First-principles data

* W<sub>2</sub>CuBiO<sub>8</sub> in P-1: HSE06 computed electronic band gap 2.55 eV; vs experiment: smallest direct gap = 1.95 eV (triclinic, powder, UV-vis absorption)
* AlS in P6<sub>3</sub>/mmc: HSE06 computed electronic band gap 2.10 eV
* AsS<sub>2</sub> in P2<sub>1</sub>: DD-RSH-CAM with spin-orbit coupling computed electronic band gap 2.27 eV
* Cd4Te3S in Pmm2: HSE06+D3 computed electronic band gap 1.43 eV
* In<sub>2</sub>Pt<sub>2</sub>Sc in P-3m1: r2SCAN+rVV10 computed electronic band gap 0.00 eV
* ZrSmF<sub>7</sub> in P2<sub>1</sub>: GW (G₀W₀@r2SCAN) (remark: 4f levels left out) computed electronic band gap 10.99 eV
* CdMg<sub>2</sub>S<sub>3</sub> in Cmc2<sub>1</sub>: r2SCAN computed electronic band gap 3.20 eV
* Ba3Sc(BO3)3 in R-3, start: r²SCAN: GW (G₀W₀@r2SCAN) computed electronic band gap 7.55 eV
* LiBiBr4 in C2/m: HSE06 computed electronic band gap 3.05 eV
* BaCd2O3 in Pmmn: DD-r2SCANH with spin-orbit coupling computed electronic band gap 2.42 eV
* BiCaRb in P4/nmm: r2SCAN+rVV10 computed electronic band gap 1.41 eV
* Ru<sub>3</sub>Mo in P-6m2: r2SCAN computed electronic band gap 0.00 eV
* MgB<sub>2</sub>C<sub>2</sub> in Cmce: HSE06 computed electronic band gap 1.88 eV
* AgSbS in Pnma: HSE06 computed electronic band gap 0.86 eV
* Mg12Cd4Te15Se in R3m: HSEsol computed electronic band gap 2.64 eV
* InNaS<sub>2</sub> in R-3m, start: r²SCAN: GW (G₀W₀@r2SCAN) computed electronic band gap 3.30 eV; vs experiment: band gap = 2.3 eV